Simulation summary

[MACE-MPA-0 (machine-learned potential)] hexagonal Mn3Ge, -1.5% uniaxial strain parallel to [0001] (remark: without LO-TO splitting): maximum zone-center phonon frequency (no LO-TO splitting) = 226 cm-1
[DFT-r2SCAN] Sn2ReHfS8 (No. 12) (remark: without LO-TO splitting): maximum zone-center phonon frequency (no LO-TO splitting) = 357 cm-1
[DFT-PBEsol] HgPbS2 (P-4m2), at 0.5 GPa (remark: without LO-TO splitting): maximum zone-center phonon frequency (no LO-TO splitting) = 255 cm-1
[DFT-r2SCAN] Sn3As4 (No. 215) (remark: without LO-TO splitting): maximum zone-center phonon frequency (no LO-TO splitting) = 224 cm-1
[PET-MAD-S 1.6 (machine-learned potential)] MoIr3 (P63/mmc), -1.2% biaxial strain in the (11-20) plane (remark: without LO-TO splitting): maximum zone-center phonon frequency (no LO-TO splitting) = 221 cm-1
[DFT-HSE06] SrPd2Al3 (P6/mmm) (remark: without LO-TO splitting): maximum zone-center phonon frequency (no LO-TO splitting) = 363 cm-1
[PET-OMat-S (machine-learned potential)] GaAlBi2 (I-42d) (remark: without LO-TO splitting): maximum zone-center phonon frequency (no LO-TO splitting) = 269 cm-1
[HSE06+D3(BJ)] C2Br4S2 (No. 14), lattice parameters set to C2Cl4S2 values (remark: without LO-TO splitting): maximum zone-center phonon frequency (no LO-TO splitting) = 857 cm-1
[PET-OMAD-S (machine-learned potential)] Ta2Ti2GeSi (P4mm), +2.25% shear strain between [110] and [001] (remark: without LO-TO splitting): maximum zone-center phonon frequency (no LO-TO splitting) = 394 cm-1
[rVV10] TaZrSe3Te (No. 156), pressure: 4 GPa (remark: without LO-TO splitting): maximum zone-center phonon frequency (no LO-TO splitting) = 269 cm-1
[SevenNet-l3i5 (machine-learned potential)] PtGdCdGe2 (No. 119) (remark: without LO-TO splitting): maximum zone-center phonon frequency (no LO-TO splitting) = 254 cm-1
[DFT-PBEsol] columbium (No. 70), biaxial ε_∥ = +1.5%, (010) plane (remark: without LO-TO splitting): maximum zone-center phonon frequency (no LO-TO splitting) = 221 cm-1
[DFT (LDA)] GaAs (P42/mnm), +3.6% biaxial strain in the (001) plane (remark: without LO-TO splitting): maximum zone-center phonon frequency (no LO-TO splitting) = 270 cm-1 [expt.: unstrained GaAs (F-43m): highest zone-centre phonon = 267.5 cm⁻¹ (zone-centre TO phonon)]
[DFT-PBEsol] D019 SnFe3, under biaxial strain of +2.4% in the (0001) plane, other dimensions fixed (remark: without LO-TO splitting): maximum zone-center phonon frequency (no LO-TO splitting) = 247 cm-1
[MACE-MPA-0 (machine-learned potential)] Mn2CoSn (F-43m), -1.2% uniaxial strain along [111] (remark: without LO-TO splitting): maximum zone-center phonon frequency (no LO-TO splitting) = 216 cm-1
[DFT-PBEsol] Cs4FrHBr4 (No. 87), +3% [100] uniaxial strain, lateral dimensions fixed (remark: without LO-TO splitting): maximum zone-center phonon frequency (no LO-TO splitting) = 384 cm-1
[MACE-MPA-0 (machine-learned potential)] Cd2ZnSSe2 (P3m1) (remark: without LO-TO splitting): maximum zone-center phonon frequency (no LO-TO splitting) = 279 cm-1
[DFT-r2SCAN] Sc3CoPt2 (P4/mmm) (remark: without LO-TO splitting): maximum zone-center phonon frequency (no LO-TO splitting) = 284 cm-1
[DFT-r2SCAN] chalcopyrite magnesium silicon diphosphide (No. 122), -2% uniaxial strain parallel to [110] (remark: without LO-TO splitting): maximum zone-center phonon frequency (no LO-TO splitting) = 483 cm-1
[DFT-PBEsol] HfK2Cl4Br2 (No. 87) (remark: without LO-TO splitting): maximum zone-center phonon frequency (no LO-TO splitting) = 310 cm-1
[PET-OMat-S (machine-learned potential)] Zn3HgMg2Te6 (No. 156) (remark: without LO-TO splitting): maximum zone-center phonon frequency (no LO-TO splitting) = 275 cm-1
[SevenNet-0 (machine-learned potential)] Al2CuAuSe4 (No. 82), [100]–[001] shear strain: +3.38% (remark: without LO-TO splitting): maximum zone-center phonon frequency (no LO-TO splitting) = 334 cm-1
[DFT-PBEsol] BeNaSb (No. 194) (remark: without LO-TO splitting): maximum zone-center phonon frequency (no LO-TO splitting) = 533 cm-1
[DFT-r2SCAN] ZnKP (No. 194) (remark: without LO-TO splitting): maximum zone-center phonon frequency (no LO-TO splitting) = 324 cm-1
[DFT-r2SCAN] YWO4 (Cmmm), -3% biaxial strain in the (001) plane (remark: without LO-TO splitting): maximum zone-center phonon frequency (no LO-TO splitting) = 868 cm-1
[DFT-r2SCAN] Ge5Si3 (No. 6), biaxial ε_∥ = +1.2%, (001) plane (remark: without LO-TO splitting): maximum zone-center phonon frequency (no LO-TO splitting) = 404 cm-1
[DFT-r2SCAN] In2NaI3 (No. 71) (remark: without LO-TO splitting): maximum zone-center phonon frequency (no LO-TO splitting) = 129 cm-1
[DFT-r2SCAN] LaCaNS (No. 160) (remark: without LO-TO splitting): maximum zone-center phonon frequency (no LO-TO splitting) = 399 cm-1
[Stillinger-Weber (force field)] Zn4S3Se (No. 115), pressure: 16 GPa (remark: without LO-TO splitting): maximum zone-center phonon frequency (no LO-TO splitting) = 579 cm-1
[DFT-r2SCAN] InGa4P3As2 (R3m), +1.5% uniaxial strain along [11-20], other dimensions held (remark: without LO-TO splitting): maximum zone-center phonon frequency (no LO-TO splitting) = 376 cm-1
[DFT-PBEsol] Al4PAs2Sb (Pmm2) (remark: without LO-TO splitting): maximum zone-center phonon frequency (no LO-TO splitting) = 412 cm-1
[DFT-r2SCAN] CaSb2S3O (Cm) (remark: without LO-TO splitting): maximum zone-center phonon frequency (no LO-TO splitting) = 573 cm-1